Simulation summary

Q: What does MS-PBEl give for Ca6VSO7 [F-43m]?
A: The net spin moment is 0.07 μB/atom.

Measurements on unstrained La2O2S (P-3m1) find a volume of 19.70 Å³/atom (diffraction).
Task: estimate the PBEsol result for hexagonal La2O2S [P-3m1] (-3% uniaxial strain along [1-100]).
Answer: cell volume per atom 19.1 A^3/atom